N12 run on Cd5STe4 (space group Imm2) finished: cell volume per atom = 32 Å³/atom
DFT (r2SCAN) run on triclinic MnGa2SO3 (space group P1) (remark: not the ground state) finished: cell volume per atom = 15 Å³/atom
hybrid DFT (HSE06) run on KLaS2 (space group R-3m), +3% uniaxial strain along [1-100] finished: cell volume per atom = 30 Å³/atom [experiment: unstrained KLaS2 (R-3m): volume 28.79 Å³/atom (300 K, diffraction)]
r²SCAN+D4+SOC run on rhombohedral SbGa2B2P5 (space group R3m), at 1.5 gigapascals finished: cell volume per atom = 18 Å³/atom
revPBE0 run on monoclinic CdZn3S3Te (space group Cm), [100] axis strained uniaxially by -1.5% finished: cell volume per atom = 24 Å³/atom
DFT (r2SCAN) run on cubic ScPdCuSn (space group F-43m) finished: cell volume per atom = 17 Å³/atom
DFT (PBEsol) run on tetragonal Pt2AuAg3 (space group P4/mmm), at 3 gigapascals finished: cell volume per atom = 16 Å³/atom
DFT (PBEsol) run on cubic Au3VSe4 (space group P-43m), ε_biax = +1.5% in the (110) plane finished: cell volume per atom = 27 Å³/atom
DFT (r2SCAN) run on orthorhombic Ag2Se (space group Pnma) finished: cell volume per atom = 20 Å³/atom [experiment: Ag2Se (P212121): volume 19.86 Å³/atom (290 K, diffraction)]
DFT (r2SCAN) run on rhombohedral CaZn2SeO6 (space group R3) finished: cell volume per atom = 11 Å³/atom
DFT (PBEsol) run on monoclinic KTl2TaO4 (space group Cm) finished: cell volume per atom = 21 Å³/atom
hybrid DFT (HSE06) run on BaZrWO6 (space group P312) finished: cell volume per atom = 16 Å³/atom